Calculated properties

Task: estimate the evGW@r2SCAN result for Li2Ba2BiSb (space group Imma).
Answer: calculated lowest direct bandgap 0.842 eV

Q: What does PBEsol+SOC give for rhombohedral KHfS2 (potassium hafnium sulfide) (space group #166)?
A: The mean density of states in a window of roughly ±0.2 eV centred on EF is 0.390 states/eV per atom and the avg. Fermi velocity vF is 5.385 10⁵ m/s.

Q: What does v2-sregTM give for monoclinic Ti3PtS4Te4 (space group #10)?
A: The mean density of states in a window of roughly ±0.4 eV centred on EF is 0.461 states/eV per atom.

Q: What does PET-MAD-S 1.6 (machine-learned potential) give for Cs2PdH6 (space group Fm-3m)?
A: The lowest zone-center optical phonon frequency (negative if imaginary) is 59.12 cm⁻¹.

Q: What does SCAN give for cubic Cu3PTe4 (space group #215)?
A: The mean density of states in a window of roughly ±0.2 eV centred on EF is 0.362 states/eV per atom.

Task: estimate the PBEsol+DMFT result for D022 VPt3 (space group #139).
Answer: largest screened d-shell local moment in the paramagnetic phase 0.655 μB, highest instantaneous on-site magnetic moment of the d electrons 1.980 μB and quasiparticle mass enhancement 1.407

When Co3Si (phase not stated) is measured, the band gap is 0 eV (metallic, no gap).
Task: estimate the MS1 result for cubic Co3Si (cobalt silicide) (space group #221) (ferromagnetic (111) planes stacked antiferromagnetically).
Answer: calculated VBM–CBM gap 0.00 eV

Task: estimate the PBEsol result for Ti2Al7 (space group Fmmm).
Answer: V/N 15.8 Å3/atom

Task: estimate the PBEsol result for monoclinic Y2Pt6Al intermetallic (space group #12).
Answer: formation enthalpy -1.05 eV atom⁻¹

Task: estimate the r2SCAN result for trigonal Ti2CoPd2Si4 (titanium cobalt palladium silicide) (space group #164) (same cell size and shape as Ti2CoNi2Si4).
Answer: mean density of states in a window of roughly ±0.2 eV centred on EF 0.534 states/eV per atom, Voigt–Reuss–Hill shear modulus 39.57 GPa, Young's modulus (Voigt–Reuss–Hill average) 112.8 GPa, c11 343.9 GPa, c12 226.4 GPa and c13 198.8 GPa

Q: What does HSE06+D3 give for C6H6INO (space group P21) (at 1.5 GPa) (remark: doubtful: the cell may not be fully relaxed)?
A: The unit cell dimension a is 3.950 Å, the cell parameter along the b axis is 8.858 Å and the lattice parameter c is 9.059 Å.

Experiment gives unstrained ZnTe (F-43m) an electron mass of 0.124 m_e (conduction band edge).
Q: What does HSE06 give for wurtzite ZnTe (space group P63mc) (+3% biaxial strain in the (11-20) plane, other dimensions held)?
A: The average electron effective mass is 0.11 mₑ.

Q: What does SOGGA give for orthorhombic Ga5Al2N7 (gallium aluminum nitride) (space group #44) (48% unlike-species pairs, Imm2 ordering)?
A: The calculated VBM–CBM gap is 2.22 eV.

Task: estimate the r2SCAN result for MgZn6S6Se (space group R3m) (+2% biaxial strain in the (0001) plane, other dimensions held).
Answer: mean nearest-neighbour (NN) spacing 2.369 Å, shortest S–neighbor distance in the first coordination shell 2.347 Å and longest center-to-vertex distance in the S coordination polyhedron 2.471 Å

Task: estimate the HSE06 result for trigonal HfNbS3Te (space group #156) (uniaxial [1-100] strain of -1.5%).
Answer: calculated VBM–CBM gap 0.00 eV

Experimentally, CrB2 (P6/mmm) has an ordered moment of 0.5 μB (hexagonal C32 (AlB2-type), single crystal, for Cr, neutron scattering).
Task: estimate the WC result for AlB2-type chromium diboride (space group #191).
Answer: mean density of states in a window of roughly ±0.2 eV centred on EF 0.806 states/eV per atom, avg. Fermi velocity vF 2.783 10⁵ m/s, spin polarization near EF 52.69 % and maximum local spin moment 1.110 μB

Task: estimate the r2SCAN+SOC result for orthorhombic Rh2GaAs (rhodium gallium arsenide) (space group #26).
Answer: mean density of states in a window of roughly ±0.2 eV centred on EF 0.453 states/eV per atom

Task: estimate the HSE06 result for EuAgTeF (space group P4/nmm) (+3% uniaxial strain along [110]).
Answer: maximum local spin moment 6.724 μB

Task: estimate the MACE-MPA-0 (machine-learned potential) result for cubic Nb7Co intermetallic (space group #200).
Answer: polycrystalline longitudinal sound velocity 5.126 km s⁻¹, speed of sound (shear waves, polycrystal) 2.197 km s⁻¹ and elastic Debye temperature θD 284.5 K

Task: estimate the PBEsol+D3(BJ) result for monoclinic gold monoselenide (space group #15).
Answer: mean density of states in a window of roughly ±0.4 eV centred on EF 0.279 states/eV per atom

Task: estimate the PBEsol+DMFT result for CrFe5Al4 (space group P4/mmm) (+2.25% uniaxial strain along [001]).
Answer: largest screened d-shell local moment in the paramagnetic phase 0.601 μB, highest instantaneous on-site magnetic moment of the d electrons 2.010 μB and quasiparticle mass enhancement 1.674

Q: What does SOGGA give for Li2RaGeSe4 (space group I-42m) (-1.6% uniaxial strain along [100])?
A: The calculated VBM–CBM gap is 1.28 eV.

Q: What does AM05 give for cubic Ta6IrRh intermetallic (space group #200)?
A: The calculated VBM–CBM gap is 0.00 eV.

Measurements on unstrained FeWO4 (P2/c) find an ordered moment of 4.75 μB (for Fe, 30 K, neutron powder diffraction).
Task: estimate the MVS result for ferberite (iron(II) tungstate) (space group #13) (biaxial ε∥ = +1.5%, (001) plane).
Answer: mean density of states in a window of roughly ±0.4 eV centred on EF 0.451 states/eV per atom, spin polarization near EF -99.62 % and maximum local spin moment 3.766 μB

Q: What does GAM give for cubic KYbBr3 (potassium ytterbium bromide) (space group #221) (biaxial ε∥ = +1.5%, (111) plane)?
A: The average electron effective mass is 0.36 mₑ.

Task: estimate the r2SCAN result for cubic RbVBr6 (rubidium vanadium bromide) (space group #216) (uniaxial [001] strain of +3%).
Answer: V/N 35.2 Å3/atom

Q: What does BEEF-vdW give for Hg4ZnSe2Te3 (space group R3m) (+4.5% shear strain between [0001] and [1-100])?
A: The total energy per atom referenced to zero strain is 2.314 meV atom⁻¹ and the shear component of the stress tensor is 0.470 GPa.

Task: estimate the LDA result for trigonal neptunium trihydride (space group #164) (biaxial ε∥ = +3.6%, (0001) plane).
Answer: magnetic moment per atom 0.00 Bohr magnetons per atom

Task: estimate the PBEsol result for NbV2Sb (space group Ama2).
Answer: B0 186 GPa

Q: What does r2SCAN give for tetragonal IrPtNi2Al4 intermetallic (space group #107) (uniaxial [110] strain of +1.5%)?
A: The unit cell dimension a is 4.081 Å, the lattice parameter c is 12.50 Å, the D_calc is 9.776 g/cm3, the mean nearest-neighbour (NN) spacing is 2.537 Å, the shortest Ir–neighbor distance in the first coordination shell is 2.536 Å and the longest center-to-vertex distance in the Ir coordination polyhedron is 3.138 Å.

Task: estimate the r2SCAN result for orthorhombic ordered In0.625Ga0.375As (space group #25) (38% unlike-species pairs, Pmm2 ordering).
Answer: unit cell dimension a 4.199 Å, cell parameter along the b axis 8.402 Å, lattice parameter c 11.91 Å, D_calc 5.463 g/cm3 and mean nearest-neighbour (NN) spacing 2.549 Å

Q: What does SCAN give for rhombohedral ScZn3AlO6 (scandium zinc aluminum oxide) (space group #160)?
A: The calculated VBM–CBM gap is 2.53 eV.